First-principles data

| Formula | Symmetry | System | lab value | Theory | Remark | Result |
|---|---|---|---|---|---|---|
| PtSnSeS<sub>2</sub> | C2/m, #12 | -2.25% (010) biaxial strain | - | rVV10 | without LO-TO splitting | highest Γ-point phonon frequency 354 cm-1 |
| ordered Mg<sub>0.5</sub>Cd<sub>0.5</sub>Se | P-4m2, #115 | -1.5% (100) biaxial strain | - | r²SCAN | - | wavenumber of the lowest-lying optical phonon at the Brillouin zone centre (negative if imaginary) 39.03 cm-1; direction-averaged optical dielectric constant 5.209; zero-frequency electronic refractive index (directional average) 2.282 |
| MgCd<sub>2</sub>S<sub>3</sub> (magnesium cadmium sulfide) | P3m1, #156 | +2.4% (0001) biaxial strain | - | WC | - | CBM effective mass 0.15 m₀ |
| rhombohedral lanthanum aluminate | - | -3% (0001) biaxial strain | unstrained LaAlO3 (pseudocubic, R-3c): static permittivity 24 | r²SCAN+D3(BJ)-ATM | - | ε<sub>s</sub> 24.5 |
| ordered Ga<sub>0.75</sub>Al<sub>0.25</sub>Sb<sub>0.5</sub>As<sub>0.5</sub> | Pmm2, #25 | - | - | PET-MAD-S 1.6 (machine-learned potential) | - | Hill shear modulus 34.38 GPa; aggregate Young's modulus Y (VRH) 85.91 GPa; Voigt-Reuss-Hill Poisson ratio ν<sub>VRH</sub> 0.249; estimated Vickers hardness (empirical correlation) 5.191 GPa; isotropic aggregate V<sub>P</sub> 4.514 km s⁻¹; v<sub>t</sub> (polycrystal) 2.608 km s⁻¹ |
| AuPS<sub>2</sub> | Cm, #8 | +2.4% uniaxial deformation along [001] | - | DFT-LDA | - | volume per atom 19.9 Å^3/atom |
| Ru<sub>4</sub>SnN<sub>2</sub>O | P-6m2, #187 | - | - | PET-OMat-S (machine-learned potential) | - | wavenumber of the lowest-lying optical phonon at the Brillouin zone centre (negative if imaginary) -112.7 cm-1 |
| Sc-Co-In compound Sc<sub>2</sub>CoIn | P4/mmm, #123 | -1% (100) biaxial strain | - | HISS | without LO-TO splitting | highest Γ-point phonon frequency 276 cm-1 |
| PdAl<sub>4</sub>Si (palladium aluminum silicide) | P4/mmm, #123 | - | - | HSE | - | formation energy from the elements -0.36 eV per atom |
| Al<sub>3</sub>NPAs | Imm2, #44 | (001) plane strained biaxially by -3%, remaining dimensions unchanged | - | GGA-PBEsol | doubtful: the gap is so narrow that the bands may be crossed or inverted | theoretical E<sub>gap</sub> 0.14 eV |
| Cu-Zn-Al compound Cu<sub>5</sub>ZnAl<sub>2</sub> | Cmmm, #65 | - | - | DFT-LDA | - | DOS near E<sub>F</sub> (about ±0.2 eV) 0.208 states/eV per atom |
| InAl<sub>2</sub>P<sub>2</sub>N | Imm2, #44 | - | - | PET-OMAD-S (machine-learned potential) | - | elastic-constant Debye temperature T<sub>D</sub> 443.9 K |
| vanadium monosulfide | Cm, #8 | lattice parameters set to NbS values | - | HSE | - | net spin moment 1.00 μB/atom |
| Ni-Cu-Al compound Ni<sub>2</sub>CuAl | Pmmm, #47 | - | - | r²SCAN | - | DOS near E<sub>F</sub> (about ±0.2 eV) 0.336 states/eV per atom; Fermi velocity averaged over the Fermi surface 5.519 10⁵ m/s; unscreened plasma energy averaged over polarisation directions 5.474 eV; (ρλ)_avg over directions 10.77 10⁻¹⁶ Ω m² |
| Sc-Hf-Ir compound ScHfIr<sub>2</sub> | P4/mmm, #123 | - | - | r²SCAN | - | volume per atom 17.1 Å^3/atom |
| Ba<sub>2</sub>CaTe<sub>3</sub> (barium calcium telluride) | P-3m1, #164 | - | - | GGA-PBEsol | - | elastic constant C<sub>13</sub> 26.27 GPa; elastic constant C<sub>33</sub> 53.16 GPa; elastic constant C<sub>44</sub> 28.13 GPa; Voigt-Reuss-Hill Poisson ratio ν<sub>VRH</sub> 0.265; isotropic aggregate V<sub>P</sub> 3.455 km s⁻¹; v<sub>t</sub> (polycrystal) 1.955 km s⁻¹ |
| NaOsF<sub>6</sub> (sodium osmium fluoride) | R-3m, #166 | - | - | PBEsol+SOC | doubtful | harmonic average of the effective mass of holes over crystal directions 8.257 m₀ |
| Cd<sub>6</sub>MgSe<sub>3</sub>Te<sub>4</sub> | R3m, #160 | - | - | HSEsol | - | CBM effective mass 0.11 m₀ |
| Fe-Al-Ga compound FeAlGa | Fdd2, #43 | - | - | B3PW91 | - | volume per atom 12.6 Å^3/atom |
| Pd-Ni-In compound PdNiIn<sub>2</sub> | Fm-3m, #225 | - | - | BEEF-vdW | - | bulk modulus B 103 GPa |
| F | I4/m | at 2 GPa | - | DD-PBE0 | - | theoretical E<sub>g</sub> (direct) 12.03 eV |
| ordered Ga<sub>0.25</sub>Al<sub>0.75</sub>N | P-43m, #215 | +0.75% (001) biaxial strain | Ga0.25Al0.75N (alloy, wurtzite, P63mc): band gap 5.25 eV (film, 300 K, deep-UV photoluminescence) | HSE | - | theoretical E<sub>g</sub> (direct) 4.555 eV |
| LaAlF<sub>6</sub> (lanthanum aluminum fluoride) | Fm-3m, #225 | - | - | r²SCAN | - | volume per atom 17.7 Å^3/atom |
| ordered AlP<sub>0.2</sub>As<sub>0.4</sub>Sb<sub>0.4</sub> | R3m, #160 | - | - | rev-vdW-DF2 | - | CBM effective mass 0.14 m₀ |